We ran DFT (r2SCAN) on RbKHfCl6 [I-4] and found that its average volume per atom is 29.0 Å³/atom.
When Ag3ZnCu2Gd6 [I4mm, #107] is calculated with DFT (r2SCAN), the average volume per atom is 23.1 Å³/atom.
When tin ditelluride [P6_3mc, #186] is calculated with DFT (LDA), the average volume per atom is 29.4 Å³/atom.
When NpS2 [P4/nmm, #129] is calculated with MACE-MPA-0 (machine-learned potential), the average volume per atom is 19.6 Å³/atom.
We ran MACE-MPA-0 (machine-learned potential) on CdAg3KC6N6 [P312, #149] ((0001)-plane biaxial strain: +1%) (remark: doubtful: it relaxed to a cell whose proportions differ from the given one's by over 8%) and found that its average volume per atom is 21.9 Å³/atom.
We ran HSE06+D3 on C8H7BrO2 [P-1, #2] and found that its average volume per atom is 10.8 Å³/atom. In the lab, C8H7BrO2 (P-1) shows a volume of 10.70 Å³/atom (173 K, diffraction).
When Eu2HgSeTe2 [I4/mmm] is calculated with DFT (r2SCAN), the average volume per atom is 32.0 Å³/atom.
When copper niobium selenide [I-42m, #121] is calculated with PET-OMat-S (machine-learned potential), the average volume per atom is 22.3 Å³/atom.